Compound; Space group; Case; measured; Functional; Remark; Result
cubic cadmium mercury telluride Cd3HgTe4; P-43m, #215; -; -; GGA-PBEsol; -; V/N 34.3 Å³/atom
α-GeTe; R3m, #160; under 1.5 GPa pressure; GeTe (R3m): hole mass 0.3 m_e (2e+20 carriers per cm³, density-of-states); GGA-PBEsol; doubtful: the gap is so narrow that the bands may be inverted; hole conductivity effective mass (directional harmonic mean) 0.100 m0
Ga2AlN3; I-4m2; +1% biaxial strain in the (001) plane, other dimensions held; Ga2AlN3 (alloy, P63mc): band gap 4.09 eV (film, photoluminescence peak); GLLB-SC; -; calculated direct band gap 3.796 eV
Cu; -; under biaxial strain of -2.4% in the (001) plane; -; rVV10; -; "ρλ figure of merit for basal-plane transport 6.810 10⁻¹⁶ Ω m²; ρ0 × λ (∥ c) 6.636 10⁻¹⁶ Ω m²; total energy per atom referenced to zero strain 6.531 meV/atom; average in-plane stress (tensile positive) -3.765 GPa"
8H-SiC; -; P63mc (form 2) before relaxation; volume 10.34 Å³/atom (8-layer polytype, diffraction); GGA-PBEsol; -; V/N 10.4 Å³/atom
B3 BeTe; -; -; -; GGA-PBEsol; -; εs 8.6
tetragonal Sn2TeSe; P4/mmm, #123; -; -; GGA-PBEsol; -; "D_calc 6.427 g/cc; nearest-neighbor distance averaged over all atoms 3.060 angstrom; average bond length from Te to its 6 closest atoms 3.061 angstrom; average bond length from Se to its 6 closest atoms 3.061 angstrom"
tetragonal Ti-Ir-Co-Al compound TiIrCoAl; P4mm, #99; -; -; GGA-PBE; doubtful; spin polarization near the Fermi level 43.76 %
NaN3; R-3m; -; -; GW (G0W0@PBEsol); -; calculated direct band gap 7.690 eV
rutile HfO2; -; -; HfO2 (phase not stated): density 10.108 g/cm³ (X-ray diffraction); GGA-PBEsol; -; "unit cell dimension a 4.811 angstrom; c-axis length 3.198 angstrom; D_calc 9.444 g/cc; nearest-neighbor distance averaged over all atoms 2.076 angstrom; average bond length from Hf to its 6 closest atoms 2.077 angstrom"
orthorhombic nickel boride NiB; Cmcm, #63; under biaxial strain of -2.4% in the (100) plane; -; GGA-PBEsol; -; "longest B bond length in the first coordination shell 1.752 angstrom; (100) out-of-plane strain 2.845 %"
rhombohedral gallium indium arsenide GaInAs2; R-3m, #166; -; -; GGA-PBEsol; -; "elastic constant C13 68.82 GPa; elastic constant C33 92.01 GPa; elastic constant C44 44.16 GPa; Poisson's ratio (Voigt–Reuss–Hill average) 0.355; longitudinal wave speed cL in a polycrystal 4.024 km s⁻¹; vt (polycrystal) 1.909 km s⁻¹"